1. Zn16Sn8O31Se [No. 8]: r2SCANh theoretical band gap 1.84 eV
2. ZrTeF2 [P4/nmm]: DFT (r2SCAN) theoretical band gap 0.74 eV
3. Ca10As2S7 [No. 36]: hybrid DFT (HSE06) theoretical band gap 1.44 eV
4. AuZn16Ge8Si8As31 [No. 1]: hybrid DFT (HSE06) theoretical band gap 0.93 eV
5. ReTeS [No. 216]: r2SCAN+rVV10 theoretical band gap 0.26 eV
6. Co2AgTe [P-3m1]: DFT (r2SCAN) theoretical band gap 0.00 eV
7. zinc blende InAs [No. 216]: HSEsol theoretical band gap 0.42 eV; vs experiment: band gap = 0.36 eV
8. Sr12BiTa7O32 [No. 1]: G0W0 with spin-orbit coupling theoretical band gap 4.33 eV
9. KNbO2 [No. 166]: hybrid DFT (HSE06) theoretical band gap 0.00 eV
10. HfTaSe4 [No. 11]: r2SCAN+rVV10 theoretical band gap 0.00 eV
11. NdTaO4 [No. 14]: hybrid DFT (HSE06) (remark: 4f levels left out) theoretical band gap 5.22 eV
12. Cu2ZnSiTe3S [Cm]: hybrid DFT (HSE06) theoretical band gap 1.11 eV